When Ba1 Fe1 O6 Sc2 [#148] is calculated with HSE06, the magnetic moment per atom is 0.2 μB per atom. When Ag2 Co1 Ni1 [#187] is calculated with TM, the magnetic moment per atom is 0.5 μB per atom. We ran revTPSS on Zr3CrSe6 [R-3] and found that its magnetic moment per atom is 0.4 μB per atom. When Fe1 Ni1 Pd2 [#10] is calculated with SCAN+rVV10, the magnetic moment per atom is 1.2 μB per atom. We ran rVV10 on Mn1 Mo1 Os1 Zn1 [#216] and found that its magnetic moment per atom is 0.2 μB per atom. We ran GGA-PBEsol on Co6 Ta1 W1 [#25] (-1% biaxial strain in the (001) plane) and found that its magnetic moment per atom is 0.3 μB per atom. When Ca4 O6 Ru1 [#167] (-2.4% uniaxial strain along [0001], other dimensions held) is calculated with GGA-PBEsol, the magnetic moment per atom is 0.2 μB per atom. We ran HSE06 on rutile MoO2 (+1.5% biaxial strain in the (110) plane, other dimensions held) and found that its magnetic moment per atom is 0.7 μB per atom. We ran SCAN on K1 Mo1 O6 Os1 [#149] and found that its magnetic moment per atom is 0.3 μB per atom. When Ag4 Ce1 In2 Y1 [#123] is calculated with r²SCAN (remark: doubtful), the magnetic moment per atom is 0.1 μB per atom. Experiment gives Fe1 Pt1 (P4/mmm) a saturation moment per atom of 1.7 μB (magnetization). When Fe1 Pt1 [#221] is calculated with LDA (remark: not the ground state), the magnetic moment per atom is 1.7 μB per atom. In experiments on Co1 Ni1 (Fm-3m) at ambient pressure, the saturation moment per atom is 1.2 μB (extrapolated to 0 K and infinite field, magnetic induction). When Co1 Ni1 [#51] (at 5 GPa) is calculated with GGA-PBEsol, the magnetic moment per atom is 1.2 μB per atom.